- monoclinic Ba2AgB2O6 (C2/m, no. 12): DFT (PBEsol) reflectance at 589 nm 9.333 %, n(589 nm) 1.847, k (589 nm) 0.209, n(193 nm) 2.358, k (193 nm) 0.431
- triclinic C28H18N6 (P-1, no. 2): rVV10 V/N 9.6 Å³ per atom; vs lab value: volume 10.11 Å³/atom (273 K, diffraction)
- tetragonal Ba2HfNbSe6 (P4/mmm, no. 123): MACE-MPA-0 (machine-learned potential) (remark: without LO-TO splitting) highest phonon wavenumber at q = 0 (without LO–TO splitting) 202 cm⁻¹
- La4CuAg2Ga (R-3m): SevenNet-l3i5 (machine-learned potential) V/N 26.9 Å³ per atom
- Rh (Fm-3m), -2% biaxial strain in the (110) plane: AM05 density of states N(E) averaged over approximately E_F ± 0.2 eV 1.228 states/eV per atom, ⟨v_F⟩ 6.358 10⁵ m/s, strain-induced change in total energy 23.03 meV per atom, mean in-plane stress σ_∥ (positive = tensile) -13.73 GPa
- Zr3PbO (Cmcm): AM05 density of states N(E) averaged over approximately E_F ± 0.2 eV 0.744 states/eV per atom
- Co4PtNi (P-6m2): HSEsol theoretical band gap 0.00 eV
- hexagonal Rh3Ni (P6_3/mmc, no. 194), 8 GPa: DFT (PBEsol) cell length a 5.237 Å, unit-cell edge length c 4.230 Å, ρ 12.14 g cm⁻³, mean nearest-neighbour distance 2.583 Å
- trigonal Eu2MgH6 (P-3m1, no. 164): DFT (PBEsol) maximum site-projected spin moment 6.677 μ_B
- monoclinic Hf2Ta3Bi4 (Cm, no. 8), in the unit cell of Hf2Ta3Sb4: r2SCAN meta-GGA density of states N(E) averaged over approximately E_F ± 0.2 eV 0.542 states/eV per atom
- orthorhombic Zn7S3Se4 (Imm2, no. 44), +1% (001) biaxial strain: DFT (PBEsol) theoretical lowest direct band-gap energy E_dir 1.353 eV
- tetragonal ZrNbPt12Sb2 (I4/mmm, no. 139): HSE06 hybrid DFT formation energy from the elements -0.62 eV per atom
- Cd2ZnS3 (P3m1): DFT (PBEsol) B_0 65 GPa
- trigonal Ag3In2 (P-3m1, no. 164): LAK (remark: doubtful: it includes the strain energy of another functional's geometry) formation energy from the elements 0.05 eV per atom
- trigonal CV2 (P-3m1, no. 164), -1% (11-20) biaxial strain: DFT-LDA theoretical band gap 0.00 eV; vs lab value: unstrained VC0.5 (alloy, orthorhombic, Pbcn): band gap 0 eV (a metal, no gap)
- Ni2Pd4Ge3 (Amm2), +2% biaxial strain in the (001) plane: MACE-MPA-0 (machine-learned potential) V/N 14.7 Å³ per atom
- trigonal SrPtTeO6 (P312, no. 149): DFT (PBEsol) electron band mass 2.37 m0
- tetragonal WCo2Pt (I-4m2, no. 119), spin-unpolarized: LDA (VWN) density of states N(E) averaged over approximately E_F ± 0.4 eV 1.231 states/eV per atom
- rhombohedral ordered Hg0.5Mg0.5Se (R3m, no. 160): HSE06@PBE theoretical band gap 1.06 eV
- hexagonal LaGaBi2 (P6/mmm, no. 191): r2SCAN meta-GGA formation energy from the elements -0.69 eV per atom
- cubic BaVS3 (Pm-3m, no. 221), 6 GPa: DFT-LDA density of states N(E) averaged over approximately E_F ± 0.2 eV 0.521 states/eV per atom, spin polarization P close to the Fermi level 12.30 %
- LiCrTe2 (R-3m): PET-OMat-S (machine-learned potential) formation energy from the elements -0.39 eV per atom
- monoclinic Ba2Mg2Sb3 (C2/m, no. 12): DFT-LDA theoretical band gap 0.25 eV
- KBaHgSb (P-43m): HSE06 hybrid DFT (remark: doubtful: it includes the strain energy of another functional's geometry) energy difference ΔE with respect to the F-43m ordered configuration 5.173 meV per atom
- hexagonal SnSe (P6_3/mmc, no. 194): r2SCAN-L V/N 28.0 Å³ per atom; vs lab value: SnSe (Fm-3m): volume 27.27 Å³/atom (diffraction)
- trigonal BaLa2Se3 (P-3m1, no. 164): HSE06 hybrid DFT (remark: doubtful: it includes the strain energy of another functional's geometry) formation energy from the elements -2.22 eV per atom
- tetragonal Au4Pb (I4/m, no. 87): r2SCAN+SOC density of states N(E) averaged over approximately E_F ± 0.2 eV 0.321 states/eV per atom
- hexagonal BaPtS3 (P6_3/mmc, no. 194): r2SCAN meta-GGA formation energy from the elements -1.20 eV per atom
- rhombohedral Ag7Cu (R-3m, no. 166), -2% (0001) biaxial strain: DFT (PBEsol) (remark: doubtful) strain-induced change in total energy 9.040 meV per atom
- Cu2ZnSiS4 (Pmn21), +1.5% uniaxial strain along [010]: r2SCAN meta-GGA longest Si bond length in the first coordination shell 2.152 Å, average lateral strain -0.436 %
- rhombohedral InSbSeTe2 (R3m, no. 160): PET-OMAD-S+D3(BJ) (machine-learned potential) formation energy from the elements -0.25 eV per atom
- RbAlS2 (P42/m): PET-OMat-S+D3(BJ) (machine-learned potential) (remark: without LO-TO splitting) highest phonon wavenumber at q = 0 (without LO–TO splitting) 527 cm⁻¹